DFT results

| Compound | Symmetry | System | Theory | Remark | Result | experiment |
|---|---|---|---|---|---|---|
| lead tin zinc selenide Pb$_2$SnZnSe$_4$ | P4/mmm, no. 123 | - | PBEsol | - | volume 25.8 Å³ per atom | - |
| Sb$_2$Se$_2$Te | R$\bar{3}$m, no. 166 | -2% uniaxial deformation along [11$\bar{2}$0] | HSE06+D3 | - | volume 28.5 Å³ per atom | unstrained Sb2Se2Te (R3m): volume = 28.79 Å³/atom (diffraction) |
| Fe-Pt-Pd compound Fe$_2$Pt$_3$Pd$_7$ | C2/m, no. 12 | cell parameters taken from Fe$_2$Pt$_3$Ni$_7$ | PBEsol | - | bulk modulus 529 GPa | - |
| lead mercury telluride Pb$_3$HgTe$_4$ | P4/mmm, no. 123 | pressure: 2 GPa | PBEsol | doubtful | refractive index at 589 nm 4.279; extinction coefficient at 589 nm 4.857 | - |
| yttrium indium silicide Y$_3$In$_3$Si | Imm2, no. 44 | - | r2SCAN | doubtful: the average over energy may be far from the value at the Fermi level itself, and can even change the other way | density of states within about 0.2 eV of the Fermi level 0.648 states/eV per atom | - |
| Lu-Ni-Zn compound LuNiZn$_4$ | F$\bar{4}$3m, no. 216 | - | PET-OMat-S (machine-learned potential) | - | lowest optical phonon at the zone centre (negative if imaginary) 34.54 cm⁻¹ | - |
| SnPt$_4$Zr$_4$GeSi$_2$ | Pm, no. 6 | +2.4% uniaxial deformation along [001] | TASK | - | calculated band gap 1.32 eV | - |
| vanadium cobalt germanide VCoGe$_2$ | P4/nmm, no. 129 | +0.5% equibiaxial strain in (001) | SevenNet-l3i5 (machine-learned potential) | - | energy relative to the unstrained cell 0.487 meV/atom; mean in-plane stress, positive in tension 1.096 GPa | - |
| Pd2CuGe | Fm-3m | - | SevenNet-l3i5 (machine-learned potential) | - | bulk modulus 145 GPa | - |
| Cu-Au-In compound Cu$_7$AuIn | Imm2, no. 44 | - | PBEsol | - | energy of formation -0.01 eV per atom | - |
| SnZrVTe6 | Cm | - | rVV10 | - | energy of formation -0.37 eV per atom | - |
| Hf6NiAs2 | P-62m | - | vdW-DF2 | doubtful: it includes the strain energy of another functional's geometry | energy of formation -0.43 eV per atom | - |
| BaAsO$_3$ | Fm$\bar{3}$m, no. 225 | - | HSE06 | - | calculated smallest direct gap 2.759 eV | - |
| Ni3AuSn2Sb | Cm | - | AM05 | doubtful: it includes the strain energy of another functional's geometry | energy of formation -0.23 eV per atom | - |
| magnesium zinc chloride MgZn$_2$Cl$_6$ | C2/m, no. 12 | - | r2SCAN | - | mean electron mass 0.47 electron masses | - |
| tetragonal strontium tin oxide | - | (001) in-plane biaxial strain of +3%, no out-of-plane cell relaxation | PBEsol | - | mean electron mass 0.28 electron masses | - |
| Hg-Cu compound HgCu$_5$ | P$\bar{6}$2m, no. 189 | - | BLYP | without LO-TO splitting | top optical phonon 216 cm⁻¹ | - |
| SrSi2-type barium silicide | - | pressure: 4.5 GPa | vdW-DF3-opt2 | - | volume 23.6 Å³ per atom | BaSi2 (P-3m1) at ambient pressure: volume = 25.20 Å³/atom (diffraction) |
| BiCa$_3$ClBr$_2$ | P4/mmm, no. 123 | - | HSE06 | - | calculated band gap 2.50 eV | - |
| tantalum niobium molybdenum carbide TaNb$_2$MoC$_4$ | P1, no. 1 | atomic ordering with P1 symmetry | PBEsol | - | shear modulus (Hill average) 208.8 GPa; Young's modulus (Hill average) 516.4 GPa; highest zone-centre vibration of the computed cell 708.2 cm⁻¹; Poisson's ratio (Hill average) 0.236; longitudinal speed of sound in a polycrystal 7.851 km/s; transverse speed of sound in a polycrystal 4.612 km/s | - |
| W-Ru-Ni compound W$_2$Ru$_7$Ni | P3m1, no. 156 | - | SevenNet-0 (machine-learned potential) | - | energy of formation 0.12 eV per atom | - |
| Fe-Ir-Mg compound FeIr$_4$Mg$_3$ | P4/mmm, no. 123 | - | PBEsol | - | lowest optical phonon at the zone centre (negative if imaginary) 64.26 cm⁻¹ | - |
| Ti-Nb-Co compound Ti$_5$NbCo$_6$ | Immm, no. 71 | - | PBEsol | - | bulk modulus 200 GPa | - |
| Ta-Au compound TaAu$_5$ | P4/mmm, no. 123 | -0.75% uniaxial deformation along [100] | r2SCAN | - | volume 17.5 Å³ per atom | - |